First-principles data

DFT-PBEsol gives Mg2YB6 in Cmmm a V/N of 10.3 Å³ per atom.
DFT-PBEsol gives PdCuSn2 in P3m1 (on the lattice of AuCuSn2) a calculated electronic band gap of 0.00 eV.
DFT (r2SCAN) predicts that La4ZrSi2O12 in R-3 has a cell parameter a of 5.419 angstrom, a c-axis length of 26.50 angstrom, a mass per unit volume of 6.616 g/cm3, an average nearest-neighbor distance of 1.961 angstrom, a smallest first-neighbour distance of silicon of 1.755 angstrom and a longest Si bond length in the first coordination shell of 1.870 angstrom.
DFT-PBEsol predicts that In2AlGaO6 in R3 has a cell parameter a of 5.209 angstrom, a c-axis length of 13.59 angstrom, a mass per unit volume of 6.587 g/cm3, an average nearest-neighbor distance of 1.958 angstrom, a smallest first-neighbour distance of aluminum of 1.893 angstrom and a longest Al bond length in the first coordination shell of 1.994 angstrom.
PBE+U predicts that HfGeO4 in P-4m2 (remark: doubtful) has a hole conductivity effective mass (directional harmonic mean) of 1.720 m0.
DFT-PBE gives a freestanding sheet of ZrSnSe4 a vacuum work function of 5.87 eV.
PBE+D3 gives a freestanding sheet of Bi2Te3 (+2% biaxial strain in its plane) a VBM depth below vacuum of 5.53 eV.
DFT-PBE predicts that Al4PN3 in P-43m has a G_Hill of 84.00 GPa, a Young's modulus (Voigt–Reuss–Hill average) of 212.2 GPa, a stiffness matrix element C11 of 220.1 GPa, a stiffness matrix element C12 of 113.8 GPa, a stiffness matrix element C44 of 114.2 GPa and a Poisson's ratio (Voigt–Reuss–Hill average) of 0.263.
HSE06@PBE gives alpha-quartz SiO2 in P3121 (+2% biaxial strain in the (0001) plane, other dimensions held) a calculated minimum direct band gap of 7.709 eV. Measurements on unstrained SiO2 (P42/mnm) find an optical gap of 8.75 eV (single crystal, 290 K, optical absorption threshold).
DFT-PBEsol predicts that Ga2Al2N3P in Pm has a G_Hill of 83.63 GPa, a Young's modulus (Voigt–Reuss–Hill average) of 212.0 GPa, a Poisson's ratio (Voigt–Reuss–Hill average) of 0.267, a Vickers hardness predicted by an empirical model of 12.63 GPa and a polycrystalline longitudinal elastic wave velocity vl of 7.812 km s⁻¹.
PET-OMat-S (machine-learned potential) predicts that Al4Ga3Sb5As2 in R3m has a formation energy per atom of -0.17 eV/atom.
DFT-PBE gives AgMgAsS3 in Cc a formation energy per atom of -0.53 eV/atom.
DFT-PBE predicts that sudburyite (PdSb) in P63/mmc has a DOS near EF (about ±0.2 eV) of 0.457 states/eV per atom and a mean Fermi velocity ⟨vF⟩ of 7.648 10⁵ m/s.
hybrid DFT (HSE06) predicts that TiSi2O6 in C222 has a calculated electronic band gap of 5.96 eV.
DFT (r2SCAN) gives Rb2Y2S3O in Pm an average Rb-site bond length (first coordination sphere) of 3.211 angstrom.
DFT (LDA) gives 2H-YCuO2 in P63/mmc (at 9 GPa) a V/N of 13.8 Å³ per atom.